Computed values

CsCl-type iron monoaluminide by optB86b-vdW -> magnetization M 0.35 Bohr magnetons per atom
bcc iron (1 1 1) surface, 5.6 Å thick layer by DFT (PBE) -> magnetization M 2.64 Bohr magnetons per atom
dicobalt boride (Co₂B) (space group I4/mcm) by DFT (PBE) -> magnetization M 0.70 Bohr magnetons per atom [observed: net moment 0.54 μB/atom (at a low temperature, by magnetometry, on a single crystal)]
PdNi₂ (0 1 0) surface (space group Immm), 5.3 Å thick layer by DFT (PBEsol) -> magnetization M 0.61 Bohr magnetons per atom
Fe₅Co₂Pd₃ (space group P4/mmm) by r²SCAN+rVV10 -> magnetization M 2.01 Bohr magnetons per atom
Fe₂Co (0 1 0) surface (space group Fmmm), 10.1 Å thick layer by DFT (PBE) -> magnetization M 2.35 Bohr magnetons per atom
CdI2-type iron(II) bromide by DFT (PBE) -> magnetization M 1.33 Bohr magnetons per atom [observed: saturation moment per atom 1.416 μB (in a saturating field, 4.2 K, magnetization above the metamagnetic transition at 3.15 T)]
NiFe (10-10) surface (space group R-3m), 5.7 Å thick layer by DFT-LDA -> magnetization M 1.70 Bohr magnetons per atom
Au₄CoCuSn₂ (space group I4mm) by DFT (PBEsol) -> magnetization M 0.16 Bohr magnetons per atom
CdMnBr₄, sheet by PBE+U -> magnetization M 0.83 Bohr magnetons per atom
B20 manganese monosilicide (0 0 1) surface (space group P2₁3), 9.0 Å thick layer by DFT (PBE) -> magnetization M 0.77 Bohr magnetons per atom
Cu3Au-type VPt₃ (1 1 1) surface, 4.5 Å thick layer by DFT (PBEsol) -> magnetization M 0.03 Bohr magnetons per atom
Mn₂SbPSe₆ (space group R3), sheet, 2 monolayers by r2SCAN meta-GGA -> magnetization M 0.80 Bohr magnetons per atom
RhCo2 (space group P-3m1), (10-10) surface, 4.5 Å film by DFT (PBE) -> magnetization M 1.51 Bohr magnetons per atom
Fe₂Co₃NiO₈ (space group R-3m) by RPBE (remark: doubtful) -> magnetization M 0.50 Bohr magnetons per atom
L12 Pd₃Fe by DFT (PBEsol) -> magnetization M 1.07 Bohr magnetons per atom [observed: saturation moment per atom 0.975 μB (Cu3Au type (L1_2))]
MnWO4 (space group P2/c) by r2SCAN meta-GGA -> magnetization M 0.83 Bohr magnetons per atom
L12 TiCo₃ (1 1 1) surface, 6.1 Å thick layer by r2SCAN meta-GGA (remark: doubtful) -> magnetization M 0.77 Bohr magnetons per atom
trirutile cobalt tantalate (0 0 1) surface, 18.0 Å thick layer by HSE06 hybrid DFT -> magnetization M 0.33 Bohr magnetons per atom
Cu2Sb-type manganese aluminum germanide (1 0 0) surface, 7.8 Å thick layer by vdW-DF2 -> magnetization M 0.82 Bohr magnetons per atom
CoNiCu (space group P3m1), (11-20) surface, 4.9 Å film by DFT (PBEsol) -> magnetization M 0.80 Bohr magnetons per atom
Cr2AlAs (space group P21) by DFT (PBE) (remark: doubtful) -> magnetization M 0.26 Bohr magnetons per atom
RuAg₂ (space group Fm-3m) by DFT (PBEsol) -> magnetization M 0.63 Bohr magnetons per atom
VCr2Se2Te4, sheet by DFT (PBEsol) -> magnetization M 0.51 Bohr magnetons per atom
Co₂Ni₂PtCuAl₆ (space group Pmm2) by DFT (PBEsol) -> magnetization M 0.08 Bohr magnetons per atom
TiTa₃O₈ (space group P2/m) by DFT (PBE) -> magnetization M 0.05 Bohr magnetons per atom
cobalt (Co), (0001) film, ≈14-Å-thick layer by DFT (PBEsol) -> magnetization M 1.60 Bohr magnetons per atom
Mn₃Sn, (0001) film, ≈8 Å thick, Mn → Ni substitution at the outermost Mn sites by vdW-DF-C09 -> magnetization M 1.14 Bohr magnetons per atom
CuZnO₂, (110) film, approximately 8 Å in thickness, {110}-oriented in the parent tetragonal frame, lead in place of the outermost copper by DFT (PBEsol) -> magnetization M 0.12 Bohr magnetons per atom
CoFe (space group R-3m) by DFT (PBE) -> magnetization M 2.08 Bohr magnetons per atom [observed: CoFe (CuZn type, Pm-3m): saturation moment per atom 2.35 μB (0 K, ordered state)]
Fe₂Co₃ (0 0 1) surface (space group I4/mmm), 14.2 Å thick layer by DFT (PBE) -> magnetization M 2.13 Bohr magnetons per atom
Co₄Pt₂Ni (1 0 0) surface (space group C2/m), 4.2 Å thick layer by DFT (PBEsol) -> magnetization M 1.33 Bohr magnetons per atom